DFT results

Q: What does MACE-MPA-0 (machine-learned potential) give for Rb2CuBi in Cmcm (remark: without LO-TO splitting)?
A: The highest phonon wavenumber at q = 0 (without LO–TO splitting) is 192 cm-1.

Q: What does HSE06+D3 give for monoclinic stannane in #15 (at a pressure of 2 GPa) (remark: without LO-TO splitting)?
A: The highest phonon wavenumber at q = 0 (without LO–TO splitting) is 1974 cm-1.

Task: estimate the r²SCAN+D3(BJ) result for SnBr2I2 in C2/c (at 3 GPa) (remark: without LO-TO splitting).
Answer: highest phonon wavenumber at q = 0 (without LO–TO splitting) 268 cm-1

Task: estimate the DFT-PBEsol result for tetragonal PdPtFeTa in #119 (under biaxial strain of -2% in the (001) plane) (remark: without LO-TO splitting).
Answer: highest phonon wavenumber at q = 0 (without LO–TO splitting) 188 cm-1

Task: estimate the DFT-HSE06 result for monoclinic SnAg2BaS2Se2 in #5 ((001)-plane biaxial strain: +2%, cell clamped out of plane) (remark: without LO-TO splitting).
Answer: highest phonon wavenumber at q = 0 (without LO–TO splitting) 341 cm-1

Q: What does SevenNet-l3i5 (machine-learned potential) give for rhombohedral Nb5VN6 in #155 (remark: without LO-TO splitting)?
A: The highest phonon wavenumber at q = 0 (without LO–TO splitting) is 715 cm-1.

Q: What does DFT-PBEsol give for NiCuSb2 in P-3m1 (+1% biaxial strain in the (11-20) plane) (remark: without LO-TO splitting)?
A: The highest phonon wavenumber at q = 0 (without LO–TO splitting) is 228 cm-1.

When CaO (Fm-3m) is measured, the highest zone-centre phonon is 311 cm⁻¹.
Q: What does DFT-r2SCAN give for CaO in P63/mmc (remark: without LO-TO splitting)?
A: The highest phonon wavenumber at q = 0 (without LO–TO splitting) is 535 cm-1.